U2Ta6O19 (space group Cmcm) / r²SCAN+U / atomic volume: 12.8 Å3/atom [observed: U2Ta6O19 (P63/mcm): volume = 12.51 Å³/atom (diffraction)]
C12H18N2O2 (space group No. 14) / r²SCAN+rVV10 / atomic volume: 7.4 Å3/atom
Co3IrSe8 (space group No. 12) / r²SCAN+rVV10 / atomic volume: 18.3 Å3/atom
Ba6Mg2In (space group Fmmm) / r2SCAN meta-GGA / atomic volume: 49.6 Å3/atom
CsLiCdP2O7 (space group No. 26) / r2SCAN meta-GGA / atomic volume: 15.0 Å3/atom
Fe4Ni (space group No. 69) / r2SCAN meta-GGA / atomic volume: 11.5 Å3/atom
C14H10N2O5Zn (space group No. 13) / r²SCAN+rVV10 / atomic volume: 9.9 Å3/atom
RhSb (space group P63/mmc) / r2SCAN meta-GGA / atomic volume: 19.2 Å3/atom [observed: RhSb (Pnma): volume = 18.26 Å³/atom (diffraction)]
Rb3KCu2Sb2 (space group No. 6) / r²SCAN+rVV10 / atomic volume: 34.3 Å3/atom
C7H14O6 (space group No. 5) / r²SCAN+rVV10 / atomic volume: 7.6 Å3/atom
Cs2IrCl6 (space group No. 225) / r²SCAN+rVV10 / atomic volume: 28.7 Å3/atom
Sc2HfNi3 (space group Cmmm) / r2SCAN meta-GGA / atomic volume: 15.8 Å3/atom
LiMg2Pt5 (space group I4/mmm) / r2SCAN meta-GGA / atomic volume: 14.9 Å3/atom
Ba5SnBi2 (space group No. 62) / r²SCAN+rVV10 / atomic volume: 43.8 Å3/atom
CsTl2Bi (space group Pmmn) / r²SCAN+rVV10 / atomic volume: 39.1 Å3/atom
TlIO2F2 (space group No. 29) / r2SCAN meta-GGA / atomic volume: 18.8 Å3/atom